GGA-PBE predicts that PbCdTe2 (space group P3m1) has an enthalpy of formation of -0.29 eV atom⁻¹.
r2SCAN meta-GGA predicts that Pb₄S₂SnTe₃ (space group C2/m) (remark: doubtful: the gap is so narrow that the bands may be inverted) has a reciprocal of the direction-averaged inverse hole effective mass of 0.094 m_e.
GGA-PBE gives MnFe2Si (space group Fm-3m) a theoretical band gap of 0.00 eV.
GFN1-xTB (tight binding) predicts that B3N2P (space group Cm) has a transverse wave speed c_T in a polycrystalline solid of 8.259 km s⁻¹ and a Debye temperature Θ_D from the average sound velocity of 1365 K.
r2SCAN meta-GGA predicts that Ge₂Si₂TaW (space group C2) has a mean distance between the tantalum site and the 14 closest atoms of 2.903 Å.
r2SCAN+rVV10 gives RuNi2Cu (space group R3m) a density of states within about 0.2 eV of the Fermi energy of 1.071 states/eV per atom, an average v_F of 3.223 10⁵ m/s, a spin polarization near the Fermi level of -21.23 % and a largest atomic spin magnetic moment of 0.654 Bohr magnetons.
GFN1-xTB (tight binding) gives ordered In₀.₇₅Al₀.₂₅N (space group Pm) (+1% uniaxial deformation along [100]) a ΔE vs. the undeformed cell of 0.545 meV/atom and a uniaxial tensile stress (negative in compression) of 1.105 GPa.
r2SCAN meta-GGA predicts that CN₂Nb₂V (space group P6̄m2) has a cell volume per atom of 10.3 Å^3/atom.
EAM (force field) gives AgAl₃Ni (space group P3m1) a lowest optical-branch frequency at the BZ center (negative for an imaginary mode) of 81.66 cm-1.
PBE+U predicts that CrGaO₅Pb₂ (space group Ima2) has an enthalpy of formation of -1.85 eV atom⁻¹.
HSEsol gives ordered BaZr₀.₅Ti₀.₅O₃ (space group Fm3̄m) a theoretical minimum direct energy gap of 3.859 eV.
GGA-PBE gives Zn2SSe (space group R3m) (at 3 GPa) a theoretical minimum direct energy gap of 1.506 eV.
GGA-PBE gives HfO₈Ti₂V (space group Cmmm) (under biaxial strain of -1.6% in the (010) plane) a magnetic moment per atom of 0.08 μB/atom.
PET-OMAD-S (machine-learned potential) predicts that ordered Sc₀.₅In₀.₅N (space group C2/m) (under biaxial strain of -0.8% in the (001) plane) has a cell volume per atom of 11.8 Å^3/atom.
GGA-PBEsol predicts that protactinium (space group I4/mmm) has a lattice parameter along the a axis of 3.863 Å, a c-axis length of 3.139 Å, a calculated density of 16.38 g/cm³ and a ⟨d_NN⟩ of 3.139 Å. In experiments on it, a = 3.92, c = 3.24 Å (tetragonal (A26)) and the density is 15.4 g/cm³ (293 K, given as specific gravity).
SevenNet-0 (machine-learned potential) gives CdHgZn2S4 (space group P3m1) a lowest optical-branch frequency at the BZ center (negative for an imaginary mode) of 31.77 cm-1.
BLYP gives Si₅Sn (space group Imm2) (under 1.5 GPa) a theoretical band gap of 0.55 eV.
PBE+D3 predicts that O₃SnZn₂ (space group Immm) has a theoretical band gap of 0.00 eV.
GGA-PBEsol gives a two-dimensional crystal of ordered GaSe₀.₅S₀.₅ (biaxially strained in plane by +2%) (remark: without LO-TO splitting) a highest optical phonon frequency at Γ of 333 cm-1.
HSE06 hybrid DFT gives MnMoN2 (space group P-6m2) (at 3 GPa) a largest atomic spin magnetic moment of 3.636 Bohr magnetons.
GGA-PBE predicts that wurtzite magnesium telluride (space group P6₃mc) (under biaxial strain of -1% in the (0001) plane) has a cell volume per atom of 34.1 Å^3/atom. Experiment gives unstrained MgTe (P63mc) a volume of 33.00 Å³/atom (diffraction).
r2SCAN meta-GGA gives CaGe₂MgSi₂ (space group R3m) (-4.5% uniaxial deformation along [11̄00]) a theoretical band gap of 0.00 eV.
GGA-PBEsol gives a two-dimensional crystal of HfNbS₄ a WF of 5.45 eV.
CHGNet 0.3.0 (machine-learned potential) predicts that AuCu₃Sn₄ (space group C2/m) (under biaxial strain of +0.8% in the (001) plane) has a ΔE vs. the undeformed cell of 0.280 meV/atom and a mean in-plane stress (negative in compression) of 0.332 GPa.